Crystal  Space group  Case  measured  Theory  Result
orthorhombic ordered Zn0.5Cd0.5S0.25Se0.25Te0.5  Amm2  -2.4% biaxial strain in the (001) plane  -  PBEsol  volume 27 Å³ per atom
Ba4As2O  I4mm  -  -  r2SCAN  elastic constant C33 65.79 GPa; elastic constant C44 16.15 GPa; Poisson's ratio (Hill average) 0.289; longitudinal speed of sound in a polycrystal 3.606 km/s; transverse speed of sound in a polycrystal 1.964 km/s; elastic Debye temperature 203.3 K
monoclinic Cu5Au5Sn2  P2  -  -  HSEsol  volume 15 Å³ per atom
chalcopyrite CuInTe2  -  +2% biaxial strain in the (001) plane, other dimensions held  unstrained CuInTe2 (I-42d): band gap 0.95 eV  HSE06  theoretical smallest direct gap 0.897 eV
tetragonal TiNbSi2As2  P4mm  -  -  PET-OMAD-S (machine-learned potential)  formation energy -0.7 eV per atom
orthorhombic Mn3Fe2Co2  Fmmm  at 3 GPa  -  PBEsol  net magnetic moment 1.5 μB per atom
monoclinic C2H7NS  Cc  at 1.5 GPa  -  HSE06+BSE  binding energy of the lowest direct exciton 1.026 eV; energy of the lowest bright exciton 4.262 eV; refractive index at 589 nm with excitons 1.879
monoclinic CuFe3PtNi  Pm  -  -  LAK  density of states within about 0.2 eV of the Fermi level 0.555 states/eV per atom; spin polarisation near the Fermi level -55.06 %; largest spin moment on one atom 3.015 μB